Computed values

## YSc2InN (P4/mmm), +1.5% uniaxial strain along [110]
PET-OMAD-S (machine-learned potential) results
strain energy: 2.643 meV/atom
uniaxial tensile stress (negative in compression): 3.010 GPa

## Ru7Al (P-6m2)
r²SCAN+SOC results
average volume per atom: 13.5 Å³ per atom

## cubic cadmium selenide (F$\bar{4}$3m), (110) plane strained biaxially by -1%
DFT (LDA) results
lowest zone-center optical phonon frequency (negative if imaginary): 179.2 cm-1

## K$_2$NaLiTe$_2$ (P$\bar{4}$m2)
optB88-vdW results
average volume per atom: 32.3 Å³ per atom

## LiAlTe$_2$O$_8$ (C2/m)
r²SCAN+D3(BJ) results
remark: doubtful
hole effective mass (harmonic mean over directions): 1.669 m_0

## SnGe$_3$ (Cm)
SCAN results
calculated band gap: 0.00 eV

## Ta3NbCo4Ge4 (P-43m), -0.5% uniaxial strain along [110]
hybrid DFT (HSE06) results
calculated minimum direct band gap: 1.987 eV
strain energy: 0.353 meV/atom
uniaxial tensile stress (negative in compression): -1.510 GPa

## rocksalt scandium monoselenide, (110) plane strained biaxially by +1.5%
DFT (LDA) results
remark: without LO-TO splitting
highest-frequency Γ mode without LO–TO splitting: 257 cm-1

## Nb$_2$Pd (P4/nmm)
HSEsol results
remark: without LO-TO splitting
highest-frequency Γ mode without LO–TO splitting: 253 cm-1

## FeCo$_2$Mg$_4$ (I4/mmm), same cell size and shape as FeCo$_2$Al$_4$
MACE-MPA-0 (machine-learned potential) results
lowest zone-center optical phonon frequency (negative if imaginary): -118.8 cm-1

## Rb$_5$CuSbAs (R3m)
hybrid DFT (HSE06) results
average volume per atom: 38.1 Å³ per atom

## ScTeH (P$\bar{6}$m2)
DFT-PBEsol results
hole effective mass (harmonic mean over directions): 0.082 m_0
VRH shear modulus G: 64.67 GPa
VRH-averaged elastic modulus E: 154.9 GPa
c$_{11}$: 159.0 GPa
c$_{12}$: 43.78 GPa

## hafnium disulfide (C2/m)
SCAN+rVV10 results
E$_f$: -1.78 eV atom⁻¹

## TiTaCSi (Pmm2)
DFT (r2SCAN) results
average volume per atom: 13.9 Å³ per atom

## SrMo$_2$SiGeC (P4mm)
hybrid DFT (HSE06) results
N(E) within ~0.4 eV of E$_F$: 0.281 states/eV per atom
highest Γ-point phonon frequency of the simulation cell: 726.6 cm-1
alloy formation enthalpy from the P4/mmm parent compounds SrMo$_2$Si$_2$C and SrMo$_2$Ge$_2$C: -3.669 meV/atom

## CaHfN$_2$ (I$\bar{4}$2d)
MS-B86bl results
calculated band gap: 2.67 eV

## indium bismuthide (P4/nmm), (001) plane strained biaxially by +1.6%
rev-vdW-DF2 results
lowest zone-center optical phonon frequency (negative if imaginary): 39.28 cm-1

## Zr$_2$AuAg (Pmm2)
DFT (r2SCAN) results
electron-phonon resistivity at 300 K: 42.7 uOhm cm

## RbLiTeCl$_6$ (P312)
WC results
average volume per atom: 31.0 Å³ per atom

## Mg$_3$Cu$_2$ (P$\bar{3}$m1), same cell size and shape as Mg$_3$Zn$_2$
hybrid DFT (HSE06) results
calculated band gap: 0.00 eV

## MnPtCoNi5 (P4/mmm)
SevenNet-0 (machine-learned potential) results
remark: without LO-TO splitting
highest-frequency Γ mode without LO–TO splitting: 266 cm-1

## AlSiP (P3m1)
GW (G₀W₀@PBE) results
calculated minimum direct band gap: 2.607 eV

## CaPdSn (P4/nmm)
r²SCAN+rVV10 results
average volume per atom: 24.1 Å³ per atom

## chalcopyrite cadmium germanium arsenide
revM11 results
calculated minimum direct band gap: 4.007 eV
experimental value: band gap = 0.53 eV